DFT results

CsK2InCl6 [R3] was studied in GGA-PBEsol, where its effective mass of electrons equals 0.75 mₑ.
Pd₃Se₂ [R32] (under 7.5 GPa pressure) was studied in HSE, where its frequency of the lowest Γ-point optical mode (negative values denote imaginary frequencies) equals 126.1 cm-1.
Within GGA-PBEsol, GaHg₂CuS₄ [I4̄] is found to have an elastic constant C44 of 34.26 GPa, a polycrystalline Poisson's ratio ν (Hill average) of 0.349, a longitudinal wave speed c_L in a polycrystal of 4.039 km/s, a transverse wave speed c_T in a polycrystalline solid of 1.947 km/s and a Debye temperature from elastic constants of 234.4 K.
Within HSE, Zn₃Al [R3̄m] (under biaxial strain of +1.5% in the (0001) plane) is found to have a computed band gap E_g of 0.0 eV.
Sc₄Sr₃O₉ [R3] was studied in r²SCAN+D3(BJ), where its computed minimum direct band gap equals 4.112 eV.
Within BEEF-vdW, SiC [P6̄m2] (under 1 GPa pressure) is found to have a V/N of 14 Å³ per atom. When SiC (R3m) at ambient pressure is measured, the volume is 10.36 Å³/atom (diffraction).
ZnAu₃Sc₂Mg₂ [P4̄m2] was studied in r²SCAN+SOC, where its V/N equals 18 Å³ per atom.
Within LDA, SrCaHgGe [I-4m2] (remark: doubtful: it includes the strain energy of another functional's geometry) is found to have a ΔE_mix vs. Fm3̄m Sr₂HgGe and Fm3̄m Ca₂HgGe of 11.88 meV atom⁻¹.